When Y<sub>4</sub>Zr<sub>3</sub>O<sub>12</sub> in P-1 is calculated with hybrid DFT (HSE06), the calculated E<sub>g</sub> (direct) is 5.96 eV.

When Hf<sub>2</sub>W<sub>3</sub>Re<sub>2</sub> in I4/mmm is calculated with DFT (r2SCAN), the V/N is 17 Å³ per atom.

We ran r²SCAN+rVV10 on the (111) surface plane of double perovskite barium magnesium tungstate in Fm-3m and found that its γ<sub>surf</sub> is 1.5 J m-2.

When hexagonal YGaO3 in P63cm is calculated with DFT (r2SCAN), the electron DOS mass is 0.41 mₑ, the hole density-of-states effective mass is 13.33 mₑ, the minimum energy separation to the next conduction band for states near the CBM is 0.94 eV, the m*<sub>e</sub> along the lightest axis is 0.39 mₑ, the largest principal value of the conduction-band effective mass tensor is 0.46 mₑ and the abs(E<sub>c</sub>↑ − E<sub>c</sub>↓) is 0.00 eV.

We ran r²SCAN+rVV10 on MgAu<sub>2</sub> in Cmcm and found that its degree of current spin polarization (negative when minority-spin dominated) is 0.00 %, its rms group velocity of electrons at the Fermi energy is 11.47 10⁵ m/s, its minimum plasma frequency over all directions is 6.57 eV, its bulk resistivity times mean free path, ρ<sub>0λ</sub> is 12.1 10⁻¹⁶ Ω m², its best-axis ρλ product is 11.1 10⁻¹⁶ Ω m² and its resistivity × electron MFP, worst axis is 13.1 10⁻¹⁶ Ω m².

When Ba4SrO5 in I4/m is calculated with hybrid DFT (HSE06), the calculated E<sub>g</sub> (direct) is 3.44 eV.

We ran a photodiode's simulation (drift-diffusion, with HSE06's gap and AMSET on r²SCAN's bands) on ordered Mg<sub>0.8</sub>Zn<sub>0.2</sub>O in C2/m (remark: for evenly absorbed light, since the calculation absorbs none) and found that its photodiode cut-off frequency is 21.92 GHz and its saturation current density J<sub>sat</sub> is 11293.2 A/cm².

When Cr4Ga2CN in P-3m1 is calculated with DFT (r2SCAN), the V/N is 12 Å³ per atom.

We ran DFT (r2SCAN) on Ti5Si3B in P63/mcm and found that its width of the energy window where the principal components of Re ε differ in sign is 0.00 eV, its C* (CIE L*C*h) is 4, its lightness L* is 77, its CIELAB red–green component is -3, its b* color value (+ yellow, − blue) is 3 and its lowest plasma energy ħω_p over all polarisations is 2.39 eV.

When GaTa<sub>3</sub>N<sub>4</sub> in Pm-3m is calculated with DFT (r2SCAN), the ⟨ε<sub>2</sub>^inter⟩ (λ = 800–2500 nm) is 39.9, the volume-normalized absorption cross-section of a small spherical particle in water, averaged over λ = 700–1350 nm is 1.11 μm² per μm³ and the volume-normalized absorption cross-section of a small spherical particle in water, averaged over λ = 400–700 nm is 20.5 μm² per μm³.

When orthorhombic samarium orthoaluminate is calculated with DFT (r2SCAN) (remark: without LO-TO splitting), the maximum zone-center phonon frequency (no LO-TO splitting) is 760 cm⁻¹.

When Y5BSe4 in I4/m is calculated with phonons alone in r²SCAN, at 300 K, the electronic mean free path ℓ at T = 300 K calculated with r²SCAN is 7.5 nm.

When the (301) surface plane of Ti<sub>2</sub>WB<sub>2</sub> in P4/mbm is calculated with DFT (r2SCAN), the vacuum work function is 4.0 eV.

We ran DFT (r2SCAN) on Cu2SiS3 in P21/c and found that its shear modulus G is 26 GPa and its E-modulus is 68 GPa.

We ran DFT (r2SCAN) on the (0001) surface plane of ordered Hf<sub>0.5</sub>Zr<sub>1.5</sub>N in P-3m1 and found that its γ<sub>surf</sub> is 2.0 J m-2.

We ran G0W0@r²SCAN, before the exciton on O3-NaScO<sub>2</sub> and found that its one-shot GW bandgap before subtracting the exciton binding energy is 6.91 eV.

We ran Boltzmann equation in PBEsol on half-Heusler LaPdBi (temperature: 300) and found that its average lattice thermal conductivity at 300 K from the Boltzmann transport equation (PBEsol) is 3.52 W/m-K, its lattice thermal conductivity along the least conductive direction at 300 K (BTE, PBEsol) is 3.52 W/m-K, its max/min anisotropy ratio of κ<sub>lat</sub> at 300 K from Boltzmann transport calculations using the PBEsol functional is 1.00, its phonon ⟨Γ/ω⟩ at 300 K (PBEsol, BTE) is 1.10 % and its interband tunnelling share of κ<sub>lat</sub> at 300 K (Boltzmann equation, PBEsol functional) is 1.29 %.

We ran r²SCAN+U on Na2O in Fm-3m and found that its calculated density is 2.48 g cm⁻³ and its decomposition energy ΔE<sub>d</sub> (compound minus competing phases) is -383 meV/atom. As measured, it has a density of 2.36 g/cm³.

We ran DFT (r2SCAN) on Ti<sub>5</sub>CN<sub>4</sub> in R-3m and found that its r2SCAN plasma frequency is 6.48 eV, its ρ(300 K) for 8 nm × 8 nm wire from r2SCAN is 28.2 μΩ cm, its electrical resistivity due to phonon scattering at 77 K, calculated with Ziman's formula and the r2SCAN functional is 1.28 μΩ cm, its Drude momentum relaxation time at T = 300 K calculated with r²SCAN is 6.1 fs, its r2SCAN relative temperature coefficient of the electron-phonon resistivity, d(ln ρ)/dT, at 300 K is 0.450 % per K and its resistivity anisotropy ρ<sub>max</sub>/ρ<sub>min</sub> (r2SCAN) is 1.06.

When CaCu<sub>4</sub>As<sub>2</sub> in R-3m is calculated with DFT (r2SCAN), the V/N is 16 Å³ per atom.

When Cd<sub>3</sub>PI<sub>2</sub>Cl in Pm (carriers: both) is calculated with hybrid DFT (HSE06), the effective mass m* of electrons along the axis of smallest mass from the HSE06 hybrid functional is 0.21 mₑ, the maximum eigenvalue of the electron effective mass tensor at the HSE06 level is 0.24 mₑ, the conduction-band DOS effective mass from HSE06 is 0.21 mₑ, the assured electron density-of-states effective mass (HSE06) is 0.21 mₑ, the electron Fermi-surface complexity factor calculated with the HSE06 hybrid functional is 1 and the assured electron complexity factor (HSE06) is 1.

We ran DFT (r2SCAN) on the (031) surface plane of ordered PbZr<sub>0.75</sub>Ti<sub>0.25</sub>O<sub>3</sub> in Pm and found that its γ<sub>surf</sub> is 1.0 J m-2.

We ran DFT (r2SCAN) on CoSn-type NiIn and found that its formation energy is -0.2 eV atom⁻¹. Measurements on NiIn (P6/mmm) find a formation enthalpy of -47.3 kJ/mol (at 298 K).

We ran DFT (r2SCAN) on ZnNiF6 in R-3 and found that its compression modulus is 48 GPa.